Simulation summary

Crystal  Space group  Case  Functional  Remark  Result  lab value
hexagonal Ta1 Te4 W1  P-6m2, hexagonal  substitutional Fe impurity at the W site, 1 in 4  rev-vdW-DF2  -  cell length a 3.614 angstrom; lattice constant c 13.77 angstrom; ⟨d⟩ from the doped site to its 6 NNs 2.651 angstrom; relative variation of the volume per atom -0.928 %  -
tetragonal Cu2 Ge2 La1  I4/mmm, tetragonal  -  r2SCAN  -  cell length a 4.218 angstrom; lattice constant c 10.16 angstrom  a = 4.265, c = 10.17 Å (CeAl2Ga2 type)
tetragonal C3 Ge2 Si5  I-4m2, tetragonal  -  PBEsol  -  cell length a 3.313 angstrom; lattice constant c 25.11 angstrom  -
MAX-phase Zr2InN  -  substitutional Ge impurity at the In site, 1 in 8  PBEsol  -  cell length a 3.256 angstrom; lattice constant c 14.69 angstrom; ⟨d⟩ from the doped site to its 12 NNs 3.140 angstrom; relative variation of the volume per atom -1.150 %  -
tetragonal Cl2 Zn1  I-42d, tetragonal  -  PBEsol  -  cell length a 5.520 angstrom; lattice constant c 10.01 angstrom; crystallographic density D_x 2.967 g/cm3; average distance from each atom to its closest neighbor 2.267 angstrom; minimum interatomic distance 2.267 angstrom  a = 5.398, c = 10.33 Å (powder, X-ray diffraction), density = 2.91 g/cm³ (α)
rhombohedral Co1 Ni1 Si4  R-3m, rhombohedral  substitutional As impurity at the Si site (10-fold site), 1 in 16  PBE  -  cell length a 3.826 angstrom; lattice constant c 18.77 angstrom; ⟨d⟩ from the doped site to its 10 NNs 2.589 angstrom; relative variation of the volume per atom 1.772 %  -
hexagonal Se4 Ti3  P6_3/m, hexagonal  -  PBEsol  -  cell length a 9.792 angstrom; lattice constant c 3.497 angstrom  -
rhombohedral Bi1 O3 Sc1  R3c, rhombohedral  -  r2SCAN  -  cell length a 5.759 angstrom; lattice constant c 14.42 angstrom  -
trigonal Al2 C1 N1 Zr4  P-3m1, trigonal  substitutional Hf impurity at the Zr site (next to 3 N), 1 in 16  PBEsol  -  cell length a 3.259 angstrom; lattice constant c 14.35 angstrom; ⟨d⟩ from the doped site to its 3 NNs 2.210 angstrom; relative variation of the volume per atom -0.304 %  -
rhombohedral Ag2 Ge1 Li4 Zn1  R3m, rhombohedral  -  PBEsol  -  cell length a 4.374 angstrom; lattice constant c 21.42 angstrom  -
trigonal Mo1 Pt1 Se3 Te1  P3m1, trigonal  -  rev-vdW-DF2  -  cell length a 3.477 angstrom; lattice constant c 12.81 angstrom  -
In2 S1 Se1  -  2D sheet  PBE  -  cell length a 3.988 angstrom; average distance from each atom to its closest neighbor 2.611 angstrom; distance between the outermost atomic planes 5.274 angstrom; average nearest-neighbor distance around S (CN = 3) 2.567 angstrom  -
hexagonal Cu1 K2 S4 Ti1  P-6m2, hexagonal  -  PBEsol  -  cell length a 4.064 angstrom; lattice constant c 13.22 angstrom  -
cubic Cl4 Cs1 K3  Pm-3m, cubic  -  PBE  -  cell length a 6.592 angstrom  -
Li6Cl5Br  P2/m  F substituting for Cl (site 2 of 3), 1 in 10  PBEsol  -  cell length a 6.240 angstrom; lattice parameter b 3.588 angstrom; lattice constant c 8.819 angstrom; ⟨d⟩ from the doped site to its 6 NNs 2.424 angstrom; relative variation of the volume per atom -2.162 %  -
AlB2  P6/mmm  Cd substituting for Al, 1 in 8  PBEsol  -  cell length a 3.027 angstrom; lattice constant c 3.332 angstrom; ⟨d⟩ from the doped site to its 12 NNs 2.480 angstrom; relative variation of the volume per atom 4.065 %  -
orthorhombic Hf3 N4 Zr1  Imm2, orthorhombic  substitutional Bi impurity at the Hf site (site 2 of 2), 6.67% Bi  LDA  -  cell length a 3.132 angstrom; lattice parameter b 10.81 angstrom; lattice constant c 5.423 angstrom; ⟨d⟩ from the doped site to its 6 NNs 2.431 angstrom; relative variation of the volume per atom 2.024 %  -
orthorhombic Sb1 Se4 V1  Imma, orthorhombic  -  PBEsol  -  cell length a 6.800 angstrom; lattice parameter b 7.905 angstrom; lattice constant c 10.87 angstrom; crystallographic density D_x 5.555 g/cm3; average distance from each atom to its closest neighbor 2.517 angstrom; minimum interatomic distance 2.464 angstrom  -
covellite CuS  P63/mmc  -  r2SCAN  -  cell length a 3.770 angstrom; lattice constant c 16.33 angstrom  a = 3.792, c = 16.34 Å (covellite, 298 K, X-ray diffraction)
cubic Al1 Co1 Cu1  F-43m, cubic  -  PBE  -  cell length a 5.547 angstrom; crystallographic density D_x 5.817 g/cm3; average distance from each atom to its closest neighbor 2.402 angstrom; minimum interatomic distance 2.402 angstrom  -
CuAu-ordered GaAlAs2  P-4m2  -  LDA  -  cell length a 3.977 angstrom; lattice constant c 5.605 angstrom  -
SnSi  Pmma  Ga substituting for Si, 6.25% Ga  PBE  doubtful  cell length a 4.157 angstrom; lattice constant c 6.190 angstrom  -
monoclinic Ca1 O6 Sr2 Te1  P2_1/c, monoclinic  substitutional N impurity at the O site (site 3 of 3), 8.33% N  PBEsol  -  cell length a 5.804 angstrom; lattice parameter b 5.885 angstrom; lattice constant c 10.08 angstrom; average distance from the impurity site to its closest neighbour 1.985 angstrom; relative variation of the volume per atom 1.172 %  -
tetragonal Cl1 O1 Y1  P4/nmm, tetragonal  substitutional S impurity at the Cl site, under -1.5% of biaxial strain in the (001) plane, 1 in 8  PBEsol  -  cell length a 3.806 angstrom; lattice constant c 6.768 angstrom; ⟨d⟩ from the doped site to its 18 NNs 3.266 angstrom; relative variation of the volume per atom 0.610 %  -